Calculated properties

Compound  Space group  System  Theory  Remark  Result  experimental value
SiSe2  No. 5  -  TM  -  cell volume per atom 31.0 Å3/atom  SiSe2 (Ibam): volume = 28.25 Å³/atom (diffraction)
TaNi2Zn3  No. 123  -  r²SCAN+rVV10  -  cell volume per atom 12.8 Å3/atom  -
Cu4CdSi2S7  No. 5  -  MACE-MPA-0 (machine-learned potential)  -  formation enthalpy -0.49 eV atom⁻¹  -
LaScO2Se  No. 63  [100] axis strained by +3.6%, remaining dimensions unchanged  HSE06  -  computed VBM–CBM gap 2.97 eV  -
PbSi5  No. 42  -2% strain applied along the [100] axis  SevenNet-0 (machine-learned potential)  -  cell volume per atom 25.4 Å3/atom  -
Li3LaSb2  No. 164  -  HSE06  -  computed minimum direct energy gap 1.073 eV  -
Cu2CdSnSe4  No. 25  sheared by +1.5% between the [001] and [010] axes  r²SCAN  -  computed VBM–CBM gap 0.00 eV  unstrained Cu2CdSnSe4 (stannite, I-42m): band gap = 0.94 eV (300 K, direct, average or recommended value)
SrNiCoSn2  No. 129  biaxially strained by +1% in the (001) plane  r²SCAN  -  cell volume per atom 20.8 Å3/atom  -
Mg2LaTaO6  R-3  +1% uniaxial strain along [11-20]  HSE06  doubtful  effective mass of electrons 0.98 m_0  -
Al4AsSb3  No. 121  -  LMBJ  -  computed VBM–CBM gap 1.66 eV  -
Zr2VNi4Si4  No. 44  -  r²SCAN  -  N(E) within ~0.4 eV of EF 0.477 states/eV per atom; spin polarisation in the vicinity of the Fermi level 18.55 %; largest atomic spin magnetic moment 1.449 μ_B  -
Hf4Al3  P6/mmm  +1.5% biaxial strain in the (0001) plane  r²SCAN  -  lattice parameter a 5.405 angstrom; c 5.361 angstrom; crystallographic density Dx 9.732 g/cc; average nearest-neighbor distance ⟨dNN⟩ 2.782 angstrom; shortest bond length from Hf to its first coordination sphere 2.581 angstrom; maximum first-shell Hf–neighbour separation r_max 3.377 angstrom  unstrained Hf4Al3 (P6/mmm): a = 5.334, c = 5.429 Å (powder), density = 9.844 g/cm³ (X-ray)
Li4OBr2  No. 139  biaxially strained by +2% in the (110) plane  r²SCAN  -  mean biaxial stress (tension positive) 1.363 GPa  -
Ti4Co3IrSb4  No. 215  -  HSE06  -  computed VBM–CBM gap 1.13 eV  -
Ti3Pd2PtIn3  P-62m  +2.4% uniaxial strain along [0001]  HSE06  doubtful  spin polarisation in the vicinity of the Fermi level -3.36 %; E_strain 3.931 meV/atom; σ (uniaxial, tension positive) 2.891 GPa  -
Ba4Ga3Pb  No. 25  at the lattice parameters of Ba4Ga3Ge  r²SCAN  -  N(E) within ~0.2 eV of EF 0.948 states/eV per atom  -
Cs3Cu2I  No. 123  -  HSE06  doubtful: the gap is so narrow that the bands may be crossed or inverted  computed minimum direct energy gap 1.099 eV  -
CrHf2NbN4  C2/m  -  OFR2  -  net magnetic moment μ 0.01 Bohr magnetons per atom  -
V2WO8  No. 1  ordered, space group P1, 30% unlike pairs  r²SCAN  -  total energy minus that of the Cm configuration in which 20% of pairs are unlike 21.50 meV/atom  -
Y4Te3S4  No. 12  -  HSE06  -  formation enthalpy -1.94 eV atom⁻¹  -
Ni3AgSn2Sb  Cm  at 16 GPa  WC  -  N(E) within ~0.2 eV of EF 0.406 states/eV per atom  -
Eu2Pt6Si  No. 12  -  PET-OMat-S (machine-learned potential)  -  Hill-averaged shear modulus GH 47.22 GPa; aggregate Young's modulus Y (VRH) 127.3 GPa; Poisson's ratio (Voigt–Reuss–Hill average) 0.348; polycrystalline longitudinal sound velocity 3.687 km s⁻¹; polycrystalline transverse sound velocity 1.779 km s⁻¹; Debye temperature from elastic constants 224.8 K  -
Bi2SbTe4  No. 74  -  r²SCAN+SOC  -  computed VBM–CBM gap 0.00 eV  -
C6H6N2O2Te  No. 2  under 1.5 GPa  rVV10  -  effective mass of electrons 2.31 m_0  -